Calculated properties

Compound, Symmetry, System, measured, Method, Remark, Result
SrAgSi, P63/mmc, -, -, r2SCAN-L, -, volume 25 Å³/atom
Pt6CdAg3, Pm, (010)-plane biaxial strain: +0.75%, -, r2SCAN+SOC, -, computed band gap 0.0 eV
Pt3Rh, Pm-3m, -, -, HSE, -, volume 15 Å³/atom
VCrW, Fmm2, -, -, BEEF-vdW, -, density of states within about 0.4 eV of the Fermi level 0.625 states/eV per atom; energy of mixing from V2W and Cr2W in the I4/mmm structure -70.11 meV/atom
WTe3Se8, R-3m, under an applied pressure of 1 GPa, -, rVV10, -, lowest optical phonon at the zone centre (negative if imaginary) 44.89 cm⁻¹
Sr2AlNbO6, Fm-3m, +2% biaxial strain in the (111) plane, "unstrained Sr2AlNbO6 (Fm-3m): a = 7.779 Å (295 K, X-ray powder diffraction)", HSE, -, lattice constant a 7.850 Å; density 5.373 g/cm³; mean distance to the nearest neighbour 2.104 Å; shortest distance from Nb to its first shell of neighbours 1.985 Å; longest distance from Nb to its first shell of neighbours 1.985 Å; strain normal to the (111) plane -1.032 %
Cu4Zn2Si2Se7S, Pm, -, -, PET-OMAD-S (machine-learned potential), -, energy of formation -0.4 eV/atom
CsNaH2, R3m, -, -, GGA-PBEsol, without LO-TO splitting, top optical phonon 792 cm-1
La3Au3Sb2AsH3, R3, -, -, HSE, -, highest zone-centre vibration of the computed cell 1326 cm⁻¹; energy of mixing from LaAuAsH and LaAuSbH in the P3m1 structure 2.065 meV/atom
K2Y2Se3S, Cm, -, -, r²SCAN, -, density 3.800 g/cm³; mean distance to the nearest neighbour 2.947 Å; lattice constant a 17.12 Å; lattice constant b 4.126 Å; lattice constant c 7.145 Å; β of the conventional cell 114.6 °
Zr4ZnSn, I422, -, -, HSE, -, computed band gap 0.0 eV
BaCa4Cd, P4/mmm, (001)-plane biaxial strain: -3%, -, HSEsol, without LO-TO splitting, top optical phonon 152 cm-1
Pt3TeS2Se3, Cm, -2% axial strain in the [010] direction, -, HSE06+D3(BJ), -, "density of states within about 0.2 eV of the Fermi level 0.109 states/eV per atom; energy relative to the unstrained cell 3.719 meV/atom; uniaxial stress, positive in tension -3.029 GPa"
KGeP, P3m1, -, -, r²SCAN, -, density 3.130 g/cm³; mean distance to the nearest neighbour 2.703 Å; lattice constant a 3.751 Å; lattice constant c 6.214 Å; mean distance from the K site to its 6 nearest neighbours 3.340 Å
Zn4Hf3SnO12, P-1, -, -, r²SCAN, doubtful: the cell and its end members may not have kept one structure, energy of mixing from ZnHfO3 and ZnSnO3 in the Pnma structure 0.043 meV/atom
Yb6LuScO2, Fm-3m, -, -, MACE-MPA-0 (machine-learned potential), -, lowest optical phonon at the zone centre (negative if imaginary) -28.37 cm⁻¹
InAl2P2Sb, Cm, -, -, HSE, -, computed smallest direct gap 1.727 eV
tetragonal SrTiO3, I4/mcm, -, -, N12, -, lowest optical phonon at the zone centre (negative if imaginary) -127.9 cm⁻¹
HfAu2, P6/mmm, in the HfCu2 lattice, -, r²SCAN, -, mean distance to the nearest neighbour 2.569 Å; mean distance from the Au site to its 3 nearest neighbours 2.439 Å
Ti3AlCN MAX phase, P-3m1, -, "Ti3AlCN (MAX phase, P63/mmc): resistivity 40 μΩ cm (300 K, residual resistivity ratio 1.5); Ti3AlCN (alloy, P63/mmc): resistivity 40 μΩ cm (300 K)", GGA-PBEsol, -, lowest optical phonon at the zone centre (negative if imaginary) 79.51 cm⁻¹; resistivity from phonons at 300 K (in the basal plane) 28.39 μΩ cm; resistivity from phonons at 300 K (along c) 151.1 μΩ cm; electron-phonon coupling constant λ 0.304; electrons' mean free path at 300 K 7.463 nm
RbKSb2S4, C2, "+1.6% (001) biaxial strain, out-of-plane dimension fixed", -, HSE, -, mean distance to the nearest neighbour 2.652 Å; shortest distance from Rb to its first shell of neighbours 3.349 Å; longest distance from Rb to its first shell of neighbours 3.416 Å
erbium orthoaluminate, R-3c, -, -, PBEsol+U+D4, -, hole mass (harmonic mean over directions) 0.883 m_e; largest spin moment on one atom 2.955 μB
Cs2MgI3Br, Immm, -, -, r²SCAN, -, density 4.079 g/cm³; mean distance to the nearest neighbour 3.135 Å; lattice constant a 5.463 Å; lattice constant b 5.868 Å; lattice constant c 19.06 Å; mean distance from Br to its nearest neighbour 2.732 Å
BeZn4S4Te, R3m, -, -, GGA-PBEsol, doubtful: the gap is so narrow that the bands may be inverted, mean electron mass 0.16 m_e
TiRu7, P-6m2, -, -, GGA-PBEsol, -, density of states within about 0.2 eV of the Fermi level 0.974 states/eV per atom
ZnBiI, Cmcm, -, -, BEEF-vdW, -, lowest optical phonon at the zone centre (negative if imaginary) 31.33 cm⁻¹
InGaMgO4, R3m, -, -, GW (G0W0 from r2SCAN), -, computed band gap 3.9 eV
rutile GeO2, P42/mnm, +1% biaxial strain in the (110) plane, "unstrained GeO2 (rutile, P42/mnm): optical gap 5.35 eV (direct-allowed transition)", PBE0, -, computed band gap 4.1 eV
Na3SeO4F, P-43m, -, -, GGA-PBEsol, -, Poisson's ratio (Hill average) 0.374; longitudinal speed of sound in a polycrystal 4.466 km/s; transverse speed of sound in a polycrystal 2.006 km/s; elastic Debye temperature 278.9 K
LaAu2Zn2, I4/mmm, -, -, r2SCAN+SOC, -, density of states within about 0.2 eV of the Fermi level 0.571 states/eV per atom
GaAlN2, R-3m, at 8 GPa, -, HSE, -, computed smallest direct gap 4.611 eV
Na4Li2PSb, Amm2, -, -, HSE12s, -, mean electron mass 0.15 m_e